Computed values

Task: estimate the vdW-DF result for rhombohedral lithium calcium silver chloride LiCa2AgCl6 [R3, rhombohedral] (P = 1 GPa).
Answer: orientationally averaged effective hole mass (harmonic average) 3.474 m_0

Task: estimate the DFT (PBEsol) result for tetragonal titanium molybdenum hafnium oxide TiMoHfO9 [P4mm, tetragonal].
Answer: formation enthalpy -1.82 eV/atom

Task: estimate the WC result for Nb3Ru5Ni4 [Pmmm].
Answer: density of electronic states g(E) within roughly 0.4 eV on either side of the Fermi level 0.853 states/eV per atom

Task: estimate the r²SCAN+D3(BJ) result for orthorhombic AtBr2Cl [Cmc21, orthorhombic].
Answer: average volume per atom 34.2 A^3/atom

Task: estimate the TM result for monoclinic SnH7N3O3 [P21/c, monoclinic].
Answer: calculated band gap 3.74 eV

Q: What does r²SCAN+D3(BJ) give for orthorhombic rubidium protactinium fluoride RbPaF6 [Cmme, orthorhombic] (P = 7.5 GPa)?
A: The cell length a is 7.608 angstrom, the b is 9.489 angstrom, the length of lattice vector c is 6.535 angstrom, the ρ is 6.061 g/cm3, the mean NN distance is 2.216 angstrom and the distance from fluorine to the closest atom in its first coordination shell is 2.095 angstrom.
Measurements on RbPaF6 (Cmme) find a = 8.048, b = 12.025, c = 5.861 Å (diffraction, on the paper's own axes).

Q: What does r2SCAN meta-GGA give for monoclinic In6N2P3Sb [Pm, monoclinic] ((010) biaxial strain, ε = +0.5%)?
A: The cell length a is 5.715 angstrom, the b is 3.967 angstrom, the length of lattice vector c is 12.32 angstrom, the ρ is 5.541 g/cm3, the mean NN distance is 2.369 angstrom and the distance from antimony to the closest atom in its first coordination shell is 2.755 angstrom.

Q: What does r2SCAN meta-GGA give for triclinic lanthanum tantalum niobium oxide La2TaNbO8 [P-1, triclinic]?
A: The orientationally averaged effective hole mass (harmonic average) is 1.938 m_0.